Simulation summary

LDA gives ZnMgO2 (space group No. 160) (+1.2% biaxial strain in the (10-10) plane) a theoretical lowest direct band-gap energy E_dir of 1.582 eV. As measured, ZnMgO2 (alloy, P63mc) has a band gap of 4.5 eV (film).

PBEsol predicts that Ga4CuPt (space group No. 123) has a basal-plane resistivity scaling figure of merit (ρ0λ) of 9.124 10⁻¹⁶ Ω m², a ρλ figure of merit for c-axis transport of 10.43 10⁻¹⁶ Ω m², a ν_VRH of 0.393, a longitudinal sound speed in the polycrystalline material of 3.976 km s⁻¹, a polycrystalline transverse sound velocity of 1.673 km s⁻¹ and a θD^el of 221.0 K.

PBEsol gives ZnPtRhHf (space group No. 119) an electrical resistivity at 300 K of 8.5 μΩ cm.

HSE06 predicts that chalcopyrite GaCuTe2 (+3% uniaxial strain along [100], other dimensions held) has a min. optical phonon freq. at Γ (imag. as negative) of 58.84 cm-1.

PBEsol predicts that La2Hf2O7 (space group C2/m) has a θD^el of 254.6 K.

r2SCAN predicts that Ga4AsP3 (space group Cm) has a D_calc of 4.451 g/cm³, a mean nearest-neighbor separation of 2.369 Å, a unit-cell edge length a of 14.45 Å, a unit cell dimension b of 3.879 Å, a c lattice constant of 6.717 Å and a conventional unit-cell parameter β of 117.7 °.

DD-RSH-CAM gives HfIrSb (space group F-43m) (on the lattice of TiIrSb) a theoretical lowest direct band-gap energy E_dir of 2.405 eV.

LDA (VWN) predicts that NiPtCo2 (space group No. 139) (-2% biaxial strain in the (100) plane) has a theoretical band-gap energy of 0.00 eV.

PET-OMAD-S (machine-learned potential) gives Ga2Pt3Sr (space group No. 191) a min. optical phonon freq. at Γ (imag. as negative) of 53.64 cm-1.

HSE06+D3(BJ) predicts that Cu2Bi2O2SSe (space group P4mm) (+2.4% uniaxial strain along [001]) has a min. optical phonon freq. at Γ (imag. as negative) of 56.49 cm-1.

HSE06+D3(BJ) gives Hg2AsI2 (space group No. 2) a theoretical lowest direct band-gap energy E_dir of 2.332 eV, an orientationally averaged effective hole mass (harmonic average) of 0.677 mₑ, a Hill shear modulus of 9.69 GPa, an aggregate Young's modulus Y (VRH) of 24.80 GPa, a ν_VRH of 0.280 and a longitudinal sound speed in the polycrystalline material of 2.044 km s⁻¹.

r2SCAN gives monoclinic CoAs2 (-1% uniaxial strain along [010]) an E_strain of 1.617 meV atom⁻¹ and a tension-positive uniaxial stress of -3.398 GPa.